## TiRuIrAl (P4mm, no. 99), at 6 GPa
LDA results
atomic volume: 13.2 A^3/atom

## Cd2SSe (P-4m2)
PBEsol results
atomic volume: 26.5 A^3/atom

## Hf2ZrS6 (R-3, no. 148)
HSE06@PBE results
calculated minimum direct band gap: 2.443 eV

## SiSe2 (silicon(IV) selenide) (P6_3/mmc, no. 194)
HSEsol results
calculated bandgap: 0.00 eV
lab value: SiSe2 (phase not stated): band gap = 2.4 eV

## CuAu-ordered In0.5Ga0.5Sb (P-4m2, no. 115)
PBE results
ΔHf: -0.13 eV/atom

## Mg (elemental magnesium) (R-3m, no. 166)
EAM (force field) results
energy with respect to the hexagonal close-packed structure: 0.37 meV/atom

## alpha-elemental gallium
PBEsol results
lowest Γ-point phonon frequency excluding acoustic modes (imaginary reported as negative): 74.11 cm-1

## ZrO2 (P42/nmc)
PBEsol results
lowest Γ-point phonon frequency excluding acoustic modes (imaginary reported as negative): 117.4 cm-1
mean electronic dielectric constant ε∞: 5.594
n∞ (orientational average): 2.365
birefringence Δn (ne − no): -0.128
lab value: electronic permittivity = 4.9 (tetragonal, orientation average); ZrO2 (baddeleyite, P21/c): size of the birefringence = 0.07 (single crystal, at 589 nm); ZrO2 (tetragonal, P42/nmc): refractive index = 2.05 (film, visible region, approximate)

## ordered Hf0.5Zr0.5NbSi2 (Pmmm, no. 47)
PET-MAD-S 1.6 (machine-learned potential) results
ΔHf: -0.38 eV/atom

## NiAuMg2 (P4/mmm, no. 123), -0.5% biaxial strain in the (110) plane
PBE results
DOS within ~0.2 eV of EF: 0.452 states/eV per atom
Fermi-surface average of vF: 6.757 10⁵ m/s
strain energy Es: 0.031 meV/atom
mean in-plane normal stress in the tension-positive convention: -0.195 GPa

## MnPtPd2Ni4 (P4mm, no. 99)
PET-OMat-S (machine-learned potential) results
elastic modulus C44: 100.7 GPa
polycrystalline Poisson's ratio ν (Hill average): 0.304
longitudinal sound speed in the polycrystalline material: 4.859 km s⁻¹
S-wave velocity of the polycrystalline material: 2.579 km s⁻¹
elastic Debye temperature θD: 365.5 K

## ordered Ta0.5Nb0.5As0.5P0.5 (Pmm2, no. 25), +1.6% uniaxial strain along [010]
PBE results
calculated bandgap: 0.00 eV

## Ba2AgO6I (Fm-3m), at 3 GPa
PBEsol results
atomic volume: 14.5 A^3/atom

## β-Si3N4 (P63/m), +2.4% uniaxial strain along [1-100]
PBEsol results
calculated bandgap: 4.27 eV
lab value: unstrained Si3N4 (c (cubic), Fd-3m): band gap = 4.8 eV

## Pt (platinum)
PET-OMat-S (machine-learned potential) results
GH: 46.08 GPa
modulus of elasticity (Hill average): 130.2 GPa
elastic modulus C11: 277.2 GPa
elastic modulus C12: 237.2 GPa
elastic modulus C44: 79.71 GPa
polycrystalline Poisson's ratio ν (Hill average): 0.413
lab value: shear modulus = 59.7 GPa, Young's modulus = 168 GPa (fcc), C11 = 346.7 GPa (fcc, 298 K), C12 = 250.7 GPa (single crystal, 300 K), C44 = 76.5 GPa (single crystal, 300 K), Poisson's ratio = 0.38 (polycrystal, 295 K)

## TiSTe, atomically thin sheet
revPBE results
DOS within ~0.2 eV of EF: 0.307 states/eV per atom

## CsCl-type rhodium aluminide, at 5 GPa
PET-MAD-S 1.6 (machine-learned potential) results
atomic volume: 12.9 A^3/atom

## Ag2MnVF7 (Imma, no. 74)
PBE+U results
largest single-site spin moment (m_max): 4.670 Bohr magnetons

## 2H-carborundum (P6_3mc, no. 186), started as wurtzite
PET-OMat-S (machine-learned potential) results
relative energy E_rel (reference: P3m1 structure): 5.79 meV/atom

## 2H-zinc monoselenide
PBE+D3(BJ) results
atomic volume: 22.9 A^3/atom
lab value: volume = 22.39 Å³/atom (diffraction)

## Bi2FeAlO6 (R3, no. 146)
PBEsol results
compression modulus: 126 GPa

## Tl4AgInH8 (Cmmm, no. 65)
PBE results
ΔHf: 0.43 eV/atom

## Zr3Ta3In4 (Amm2, no. 38)
PBE results
calculated bandgap: 0.00 eV

## YAgSTe (Pmm2, no. 25), -1% biaxial strain in the (001) plane
r2SCAN results
first-shell Ag bond distance (max.): 2.881 Å
strain perpendicular to the (001) plane: 1.008 %